According to LDA, the (11-20) surface of In2Al3P4As (R3m) (4.0 Å film) has an ionization energy of 5.7 eV.

As measured, MoS2 (2H monolayer, P63/mmc) has an ionisation energy of 6.02 eV (monolayer, UPS). At the LDA level, a sheet of 3R-MoS2 (R3m) (3 layers) (remark: doubtful) shows an ionization energy of 5.5 eV.

According to PBEsol, the (001) surface of ZrO2 (Pnma) (9.7 Å film) has an ionization energy of 6.2 eV.

At the PBE+D3 level, a (10-10) film of ZnTe (about 11 Å thick, with Se for the outermost Te) shows an ionization energy of 5.5 eV.

At the SCAN level, tetragonal BaClBr(100) surface (No. 129) (4.9 Å film) shows an ionization energy of 7.7 eV.

According to HSE06@PBE, a sheet of BN (P-6m2) (1 layer) has an ionization energy of 6.6 eV.

At the r2SCAN+D4 level, trigonal Zn$_2$MgCd$_3$O$_6$(10$\bar{1}$0) surface (No. 157) (15.2 Å film) shows an ionization energy of 5.8 eV.

According to HSE06, B1 CaTe(110) surface (6.7 Å film) has an ionization energy of 4.3 eV.